Crystal & Symmetry & Case & expt. & Functional & Remark & Volume [Å³ per atom] \\
\hline
Zr2N2O & I4/mmm & - & - & DFT-PBE & - & 17.9 \\
Ni-Cu-Al compound Ni₂Cu₃Al₃ & C2/m & under biaxial strain of +1.5% in the (010) plane & - & DFT-PBEsol & - & 12.5 \\
ordered Hf₀.₅Ti₀.₅O₂ & P-4m2 & - & - & DFT-PBE & - & 10.7 \\
ZrSi4Ge5 & Imm2 & - & - & SevenNet-0 (machine-learned potential) & - & 23.1 \\
Cu-Al compound Cu₆Al₅ & C2/c & - & - & EAM (force field) & - & 14.4 \\
Mn3Co3GaGe & P4mm & - & - & SevenNet-l3i5 (machine-learned potential) & doubtful: it relaxed to a cell whose proportions differ from the given one's by over 8% & 11.6 \\
Nb1 S2 Se6 W3 & P3m1 & - & - & rev-vdW-DF2 & - & 20.2 \\
zinc-blende cadmium selenide & - & under biaxial strain of +2% in the (001) plane & unstrained CdSe (P63mc): volume = 28.05 Å³/atom (diffraction) & bond-order (force field) & - & 28.0 \\
lithium osmate (LiOsO₃) & R-3c & under biaxial strain of -1.5% in the (0001) plane & - & DFT-PBE & - & 10.0 \\
mercury sulfide (HgS) & P6₃mc & initial space group P63mc, form 1 & HgS (F-43m): volume = 25.05 Å³/atom (diffraction) & DFT-PBEsol & - & 25.5 \\
Ti₂NbN₃ (titanium niobium nitride) & Immm & under biaxial strain of +0.75% in the (001) plane & - & DFT-PBEsol & - & 9.8 \\
TaNbCN & R3m & - & - & DFT-PBEsol & - & 10.8 \\
β-cobalt & - & - & volume = 11.13 Å³/atom (291 K, diffraction) & DFT-PBEsol & - & 10.4 \\
La₂BiAlO₆ (lanthanum bismuth aluminum oxide) & P4/mmm & - & - & DFT-r2SCAN & - & 14.0 \\
Na-Sr-Bi compound Na₅Sr₂Bi₃ & I4/mmm & - & - & DFT-PBEsol & - & 34.5 \\
manganese gallium selenide (MnGa₂Se₄) & I-42m & under biaxial strain of -0.8% in the (001) plane & unstrained MnGa2Se4 (I-4): volume = 24.76 Å³/atom (diffraction) & SevenNet-0 (machine-learned potential) & - & 25.4 \\